{"formula": "Li2Sn2C3", "sg": "R3m", "xc": "r2SCAN+rVV10", "average DOS within approximately ±0.2 eV of the Fermi level [states/eV per atom]": 0.302}
{"formula": "LiTi2O4 spinel", "case": "+1.5% biaxial strain in the (001) plane", "xc": "r²SCAN", "average DOS within approximately ±0.4 eV of the Fermi level [states/eV per atom]": 0.329}
{"formula": "CuCl2", "sg": "P4/mmm, tetragonal", "xc": "GFN1-xTB (tight binding)", "average DOS within approximately ±0.2 eV of the Fermi level [states/eV per atom]": 0.483, "average Fermi velocity [10⁵ m/s]": 3.661, "c11 [GPa]": 158.6, "c12 [GPa]": 54.97, "c13 [GPa]": 2.94, "c33 [GPa]": 22.78}
{"formula": "KEuHfNbO6", "sg": "P42/mmc, tetragonal", "xc": "GGA-PBEsol", "volume [Å³/atom]": 13.2}
{"formula": "Co", "sg": "Fm-3m, cubic", "expt.": "C12 160 GPa (298 K), C44 92 GPa (298 K), Poisson's ratio 0.337 (β (fcc), 298 K); Co (P63/mmc): transverse speed of sound 3.049 km/s (298 K); Co (cubic close-packed (fcc), nanocrystalline, Fm-3m): ordered moment 1.8 μB (film, 21.6 nm, for Co, 300 K, SQUID magnetometry); Co (hcp, P63/mmc): longitudinal speed of sound 5798 m/s (polycrystal)", "xc": "r²SCAN", "c12 [GPa]": 174.9, "c44 [GPa]": 168.1, "highest spin magnetic moment among all atomic sites [μ_B]": 1.894, "Hill-averaged Poisson ratio": 0.282, "polycrystalline longitudinal elastic wave velocity vl [km s⁻¹]": 6.294, "transverse acoustic velocity vT in polycrystalline form [km s⁻¹]": 3.470}
{"formula": "Rb2Ge2Br3I3", "sg": "Cm", "case": "on the lattice of Cs2Ge2Br3I3", "xc": "GGA-PBEsol", "orientationally averaged effective hole mass (harmonic average) [m_0]": 0.056}
{"formula": "LaCN2Cl", "sg": "P21/m", "case": "+3% biaxial strain in the (001) plane", "xc": "PET-OMAD-S (machine-learned potential)", "energy difference ΔE with respect to the unstrained lattice [meV atom⁻¹]": 11.69, "average of the two in-plane principal stresses (tension taken as positive) [GPa]": 3.727}
{"formula": "AgAu2", "sg": "Cmcm, orthorhombic", "case": "+1% biaxial strain in the (001) plane", "xc": "GGA-PBE", "volume [Å³/atom]": 18.0}